DFT results

| Crystal | Space group | Case | Theory | Remark | ω_max(Γ) [cm^-1] | measured |
|---|---|---|---|---|---|---|
| Mg₂ZnO₃ | P-3m1, trigonal | [0001] axis strained uniaxially by +2% | PET-OMAD-S (machine-learned potential) | without LO-TO splitting | 597 | - |
| La2AsO2 | I4/mmm | - | SevenNet-l3i5 (machine-learned potential) | without LO-TO splitting | 455 | - |
| ordered Mg₀.₂Zn₀.₈O | C2/m, monoclinic | under biaxial strain of -1.5% in the (001) plane, other dimensions fixed | GGA-PBEsol | without LO-TO splitting | 523 | - |
| lithium arsenide | Fm-3m, cubic | - | GGA-PBE | without LO-TO splitting | 373 | - |
| ordered Ge₀.₇₅Sn₀.₂₅ | P3m1, trigonal | - | DFT-LDA | without LO-TO splitting | 276 | - |
| Al₃P₂As | Imm2, orthorhombic | - | GFN1-xTB (tight binding) | without LO-TO splitting | 402 | - |
| LiPtAuGa | F-43m, cubic | - | GGA-PBEsol | without LO-TO splitting | 359 | - |
| NaI | Fm-3m | +0.8% biaxial strain in the (110) plane | GGA-PBEsol | without LO-TO splitting | 120 | NaI (Fm-3m): highest zone-centre phonon 115 cm⁻¹ (film, far-infrared transmission) |
| cubic titanium disulfide | - | at 2 GPa | PET-OMAD-S (machine-learned potential) | without LO-TO splitting | 380 | - |
| MoSTe | R3m, rhombohedral | biaxial ε∥ = -1.6%, (0001) plane | PET-MAD-S 1.6+D3(BJ) (machine-learned potential) | without LO-TO splitting | 397 | - |
| Cu2CdSiSe4 | I-4 | - | PET-MAD-S 1.6 (machine-learned potential) | without LO-TO splitting | 371 | - |
| TaN | P63/mmc | -1.5% biaxial strain in the (0001) plane | PET-OMat-S (machine-learned potential) | without LO-TO splitting | 522 | - |
| ZnPb₃O₄ | I4mm, tetragonal | - | r2SCAN+rVV10 | without LO-TO splitting | 549 | - |
| ordered Sc₀.₅In₀.₅N | P4/mmm, tetragonal | [001] axis strained uniaxially by +0.5% | PET-MAD-S 1.6 (machine-learned potential) | without LO-TO splitting | 509 | - |
| 1T-tin diselenide | P-3m1, trigonal | under biaxial strain of +2% in the (0001) plane, other dimensions fixed | PET-OMat-S+D3(BJ) (machine-learned potential) | without LO-TO splitting | 234 | - |
| gamma-copper(I) bromide | F-43m, cubic | biaxial ε∥ = +3%, (001) plane | GFN1-xTB (tight binding) | without LO-TO splitting | 166 | unstrained CuBr (F-43m): highest zone-centre phonon 135 cm⁻¹ (77 K, inelastic neutron scattering) |
| ZrSe2 | P-3m1 | - | PBE+D3(BJ) | without LO-TO splitting | 250 | - |
| argutite (germania) | - | biaxial ε∥ = +2.25%, (110) plane | rigid-ion Morse (force field) | without LO-TO splitting | 942 | unstrained GeO2 (rutile, P42/mnm): highest zone-centre phonon 870 cm⁻¹ (single crystal, B2g, Raman) |
| HfNbO₄ | I-4m2, tetragonal | - | MACE-MPA-0 (machine-learned potential) | without LO-TO splitting | 452 | - |
| GeTe | - | sheet, -1% biaxial strain in its plane | GGA-PBEsol | without LO-TO splitting | 194 | - |
| In5GaN6 | Cm | - | SevenNet-l3i5 (machine-learned potential) | without LO-TO splitting | 576 | - |
| lithium bromide | P6₃/mmc, hexagonal | biaxial ε∥ = -3%, (10-10) plane | GGA-PBE | doubtful; without LO-TO splitting | 408 | LiBr (Fm-3m): highest zone-centre phonon 170 cm⁻¹ (film, far-infrared transmission) |
| indium(I) iodide | Cmcm, orthorhombic | - | DFT-LDA | without LO-TO splitting | 94 | - |
| LaSiGeTaO₈ | I-4m2, tetragonal | - | SevenNet-0 (machine-learned potential) | without LO-TO splitting | 842 | - |
| SnGeSeTe | P4/mmm, tetragonal | - | PET-OMat-S (machine-learned potential) | without LO-TO splitting | 98 | - |
| ZrSnTe₄ | - | nanosheet | MACE-MPA-0 (machine-learned potential) | without LO-TO splitting | 169 | - |
| TiMo3Se8 | P-6m2 | - | rVV10 | without LO-TO splitting | 323 | - |
| Mg₂PBr | P3m1, trigonal | - | GGA-PBE | without LO-TO splitting | 323 | - |
| Ca₂MnVO₆ | P4/mmm, tetragonal | - | SevenNet-0 (machine-learned potential) | without LO-TO splitting | 562 | - |
| GaSc4N5 | I4/m | - | r²SCAN | without LO-TO splitting | 585 | - |
| Ni₃AuInBi | P3m1, trigonal | - | PET-OMat-S (machine-learned potential) | without LO-TO splitting | 176 | - |
| CdZnS2 | P3m1 | - | GGA-PBEsol | without LO-TO splitting | 325 | - |